Computed values

According to r²SCAN, Ba2 Ge1 Hg1 [No. 225] has a magnetic moment of 0.00 μB/atom. When TaIrSi (Pnma) is measured, the volume is 14.64 Å³/atom (diffraction). At the PBE level, TaIrSi [Pnma] (no spin) shows a volume of 14.9 Å³/atom.